Simulation summary

Within GGA-PBEsol, tetragonal Mg2AgGaS4 (I-42m) is found to have an average volume per atom of 22 Å3/atom.

Within PET-OMat-S (machine-learned potential), orthorhombic Al4N2PSb (Amm2) is found to have an average volume per atom of 16 Å3/atom.

tetragonal hafnium germanate (P-42_1m) was studied in HSE06, where its average volume per atom equals 11 Å3/atom. Experimentally, HfGeO4 (I41/a) has a volume of 10.34 Å³/atom (diffraction).

ZnBi2O6 (P-31m) was studied in r²SCAN, where its average volume per atom equals 13 Å3/atom.

ScMn2C2 (Fddd) was studied in MACE-MPA-0 (machine-learned potential), where its average volume per atom equals 11 Å3/atom.

Within rigid-ion Morse (force field), tetragonal zinc silicate (I-42m) is found to have an average volume per atom of 12 Å3/atom. Experiment gives Zn2SiO4 (R-3) a volume of 12.42 Å³/atom (diffraction).

Within GGA-PBEsol, orthorhombic CoNi4Al3 (Cmmm) is found to have an average volume per atom of 11 Å3/atom.

hexagonal Hf3RhPd2Al3 (P-62m) was studied in GGA-PBEsol, where its average volume per atom equals 17 Å3/atom.

Within r²SCAN, orthorhombic SrAu2SnS4 (I222) is found to have an average volume per atom of 26 Å3/atom.

monoclinic ordered PbS0.25Te0.75 (C2/m) was studied in LDA, where its average volume per atom equals 30 Å3/atom.

rhombohedral LaPdAg2In4 (R-3m) was studied in MACE-MPA-0 (machine-learned potential), where its average volume per atom equals 23 Å3/atom.

MgAu6Zn5 (Immm) was studied in GGA-PBEsol, where its average volume per atom equals 16 Å3/atom.

Within GGA-PBEsol, orthorhombic HHgOF (Pmn2_1) is found to have an average volume per atom of 12 Å3/atom. When HHgOF (P212121) is measured, the volume is 12.59 Å³/atom (diffraction).

Within rVV10, monoclinic ZrBrCl (P2_1/m) is found to have an average volume per atom of 24 Å3/atom.

Within GGA-PBEsol, Ba2TiRuO6 (Fm-3m) is found to have an average volume per atom of 13 Å3/atom.

Within HSE06, monoclinic Cs2TeO2F4 (C2/m) is found to have an average volume per atom of 20 Å3/atom.

Within r²SCAN, TlHfSe2Cl (P21/m) is found to have an average volume per atom of 29 Å3/atom.

monoclinic ordered RbAlSe0.5S1.5 (Pm) was studied in HSE06, where its average volume per atom equals 33 Å3/atom.

monoclinic ordered In0.5GaAl0.5O3 (C2/c) was studied in HSE06, where its average volume per atom equals 11 Å3/atom.

TaW5Mo4 (P4/mmm) was studied in GGA-PBEsol, where its average volume per atom equals 16 Å3/atom.

Within r²SCAN, tetragonal Mn2Au3Al (P4mm) is found to have an average volume per atom of 17 Å3/atom.

monoclinic Pb4SnSe4Te (Cm) was studied in r²SCAN, where its average volume per atom equals 30 Å3/atom.

Within r²SCAN, monoclinic OsSbS (P2_1/c) is found to have an average volume per atom of 19 Å3/atom.

3R-tantalum disulfide (R3m) was studied in rev-vdW-DF2, where its average volume per atom equals 19 Å3/atom. When TaS2 (Fmm2) is measured, the volume is 35.06 Å³/atom (diffraction).

orthorhombic Fe5Co6Al (Immm) was studied in GGA-PBEsol, where its average volume per atom equals 11 Å3/atom.

Within EAM (force field), monoclinic Ni8Cu3 (C2/m) is found to have an average volume per atom of 11 Å3/atom.

Within PET-MAD-S 1.6 (machine-learned potential), tetragonal Li2InSbSe4 (I-4m2) is found to have an average volume per atom of 22 Å3/atom.

Within HSE06, monoclinic MgAl2Te4 (C2) is found to have an average volume per atom of 33 Å3/atom.

Ti4H3F5 (P-43m) was studied in GGA-PBEsol, where its average volume per atom equals 10 Å3/atom.

AgCu8 (C2/m) was studied in GGA-PBEsol, where its average volume per atom equals 12 Å3/atom.

Within r²SCAN, orthorhombic LaPdSiGe (Amm2) is found to have an average volume per atom of 20 Å3/atom.

Within r²SCAN, L12 Ni3Ge (Pm-3m) is found to have an average volume per atom of 11 Å3/atom.